DFT results

We ran HSE06 hybrid DFT on BaCaAuGa (R3m) (remark: doubtful) and found that its mean Fermi velocity is 4.356 10⁵ m/s.

When W2CoIr3 (R-3m, #166) (on the lattice of Nb2CoIr3) is calculated with DFT (PBEsol) (remark: without LO-TO splitting), the highest zone-center phonon is 348 cm-1.

We ran DFT (PBEsol) on Ta3B2 (P4/mbm, #127) and found that its volume is 12.4 Å³/atom.

When SnO2 (P42/nmc) is calculated with DFT (PBEsol), the volume is 11.4 Å³/atom. In experiments on SnO2 (P42/mnm), the volume is 11.91 Å³/atom (diffraction).

When TaTiW2 (Fm-3m, #225) is calculated with DFT (PBEsol), the elastic constant C44 is 72.58 GPa, the Drude plasma energy (mean over directions) is 8.274 eV, the resistivity times mean free path, ρλ (mean over directions) is 4.668 10⁻¹⁶ Ω m², the Poisson's ratio (Hill average) is 0.364, the longitudinal speed of sound in a polycrystal is 4.598 km/s and the transverse speed of sound in a polycrystal is 2.126 km/s.

We ran SCAN on YZr2Rh (P4mm, #99) and found that its volume is 22.2 Å³/atom.

When SnPbS4 (P21/c, #14) is calculated with LC-ωPBE (remark: doubtful: it includes the strain energy of another functional's geometry), the energy of mixing from PbS2 and SnS2 in the Pa-3 structure is 0.697 meV/atom.

We ran r2SCAN meta-GGA on LaBiIn2O6 (Imm2, #44) and found that its formation energy is -2.12 eV/atom.

We ran vdW-DF-C09 on In4AlGaN6 (Pm, #6) (remark: doubtful: the gap is so narrow that the bands may be inverted) and found that its electron effective mass is 0.05 m_e.

When chalcopyrite-type zinc germanium phosphide is calculated with SevenNet-0 (machine-learned potential), the volume is 20.5 Å³/atom. When it is measured, the volume is 20.05 Å³/atom (diffraction).

We ran HSE06 hybrid DFT on Ca2Pt3Au3Al4 (Cmmm) (remark: doubtful: the cell and its end members may not have kept one structure) and found that its energy of mixing from CaPt3Al2 and CaAu3Al2 in the P6/mmm structure is 25.51 meV/atom.

We ran HSE06 hybrid DFT on CaPbF4 (P4/mmm) and found that its highest zone-centre vibration of the computed cell is 369.3 cm⁻¹ and its energy of mixing from CaF2 and PbF2 in the Fm-3m structure is 21.71 meV/atom.

We ran HSE06 hybrid DFT on V4GePN2 (P-6m2, #187) and found that its density of states within about 0.2 eV of the Fermi level is 0.484 states/eV per atom.

When CaZrIr2 (P4/mmm, #123) is calculated with SOGGA, the lowest optical phonon at the zone centre (negative if imaginary) is 91.42 cm⁻¹.

When Mg2V3O8 (P63mc, #186) (on the lattice of Mg2Mo3O8) is calculated with HSE06 hybrid DFT, the magnetic moment is 0.23 μB/atom.

We ran HSE06 hybrid DFT on B1 aluminum nitride (-1.6% uniaxial strain along [111]) and found that its calculated band gap is 6.04 eV. Measurements on unstrained AlN (phase not stated) find a band gap of 6.2 eV (298 K, second group's measurement, ±0.1 eV, optical absorption).